First-principles data

Compound	Space group	Case	Theory	Volume [Å³ per atom]	expt.
orthorhombic Mg₃S₂Se	Immm, No. 71	-	GGA-PBEsol	18	-
Zn5S4Te	P3m1	-	Stillinger-Weber (force field)	22	-
monoclinic Ca₅B₃O₉F	Cm, No. 8	at 4 GPa	CHGNet 0.3.0 (machine-learned potential)	12	Ca5B3O9F (Cm) at ambient pressure: volume 12.59 Å³/atom (diffraction)
Hf2VN3	Immm	-	GGA-PBEsol	11	-